| crystal | symmetry | case | experiment | method | remark | result |
|---|---|---|---|---|---|---|
| Cd4Ca4AsP3Cl4 | P-6m2 | - | - | PBE | - | volumetric mass density 3.395 g/cm3; nearest-neighbor distance averaged over all atoms 2.679 Å; lattice parameter along the a axis 9.309 Å; c lattice constant 5.993 Å; average distance from As to its 5 nearest neighbors 2.851 Å; average distance from P to its 5 nearest neighbors 2.798 Å |
| Cu4Zn | I4/m | (110) surface, 12.3 Å film | - | PET-MAD-S 1.6 (machine-learned potential) | - | γ_surf 1.93 J/m^2 |
| PtNiSi2 | Pmn21, #31 | (100) surface, 3.5 Å film | - | PET-OMat-S (machine-learned potential) | - | γ_surf 1.43 J/m^2 |
| CaPbB4C4 | I422, #97 | neutral antisite Pb on the Ca sublattice, 40-atom cell | - | AM05 | - | theoretical largest eigenvalue gap in the neighborhood of the Fermi level 0.293 eV; theoretical occupied-unoccupied gap 0.293 eV |
| ScAlO3 | R3c, #161 | - | - | PBE | - | formation energy from the elements -3.21 eV/atom |
| Al2NP | R3m | (11-20) surface, 5.2 Å film | - | rSCAN | - | valence band maximum below the vacuum level 5.46 eV |
| Al2Ga2PAs3 | Pm | neutral Al vacancy (next to 4 As), 32-atom cell, from the pure elements | - | r2SCAN | doubtful: it includes the strain energy of another functional's geometry | E_f 4.46 eV |
| Al | - | - | volume = 16.41 Å³/atom (diffraction) | r2SCAN | - | volume per atom 15.9 Å3/atom |
| InGa2AlAs4 | R3m | Zn substituting for Ga (site 1 of 4), 1 in 12 | - | PET-OMat-S+D3(BJ) (machine-learned potential) | - | ΔE_sub 0.56 eV |
| HfTe2 | P-3m1 | sheet, 4 layers | - | PBEsol | - | E_vac − EF 4.87 eV |
| In2Al3As4Sb | Cm, #8 | neutral interstitial Sb, 30-atom cell | - | HSE06 | doubtful: a missing or small moment may come from starting with too little spin, or none | theoretical occupied-unoccupied gap 0.000 eV; net spin magnetisation per cell 0.000 Bohr magnetons; largest atomic spin magnetic moment 0.000 Bohr magnetons |
| hexagonal ZnSe | - | (11-20) surface, 8.0 Å film | ZnSe (F-43m): surface energy = 0.6 J/m² ((110) face, fracture energy, fracture experiments) | PBE+D3(BJ) | doubtful: it includes the strain energy of another functional's geometry | γ_surf 0.50 J/m^2 |
| Cs2AgAuO2 | Fmmm, #69 | - | - | PBEsol | doubtful | directionally averaged hole effective mass (harmonic mean) 3.321 m0 |
| MoSeTe | P21/m | sheet, 3 layers | - | r2SCAN+D3(BJ) | - | near-Fermi-level density of states (DOS, window half-width ≈ 0.2 eV) 0.303 states/eV per atom |
| Ag2GaAlO4 | P-3m1 | - | - | HSE06@PBE | - | theoretical Eg 2.20 eV |
| LaIn3 | Pm-3m, #221 | (111) surface, 11.1 Å film | - | PBE | - | nearest-neighbor distance averaged over all atoms 3.300 Å; geometric slab thickness excluding atomic radii 8.285 Å; shortest interatomic contact 3.204 Å |
| Ta3WN4 | P-6m2, #187 | neutral vacancy on the Ta sublattice (site 1 of 2), 32-atom cell, from the pure elements | - | PBEsol | - | E_f 1.84 eV |
| HfZrN2 | P-6m2, #187 | (11-20) surface, 9.4 Å film | - | PBE | - | E_vac − EF 3.82 eV |
| LaPd2In | P63/mmc, #194 | Sn incorporated on the In sublattice, 1 in 8 | - | PBEsol | - | ΔE_sub -0.30 eV |
| CrMnTe2 | P-3m1, #164 | - | - | PBEsol | - | lattice parameter along the a axis 4.086 Å; c lattice constant 5.800 Å; volumetric mass density 7.170 g/cm3; nearest-neighbor distance averaged over all atoms 2.761 Å; shortest interatomic contact 2.753 Å |
| PtSi4 | P4/nbm | (101) surface, 3.6 Å film | - | PBE | - | nearest-neighbor distance averaged over all atoms 2.350 Å; geometric slab thickness excluding atomic radii 2.718 Å; shortest interatomic contact 2.342 Å |
| W2Mo | Fmmm, #69 | (010) surface, 6.7 Å film | - | PBEsol | - | E_vac − EF 4.90 eV |
| beta-Sn | I41/amd, #141 | (100) surface, 11.7 Å film | - | PBEsol | - | near-Fermi-level density of states (DOS, window half-width ≈ 0.2 eV) 0.516 states/eV per atom |
| TiVS2 | Pmc21, #26 | (010) surface, 5.8 Å film | - | LDA | - | near-Fermi-level density of states (DOS, window half-width ≈ 0.2 eV) 0.849 states/eV per atom |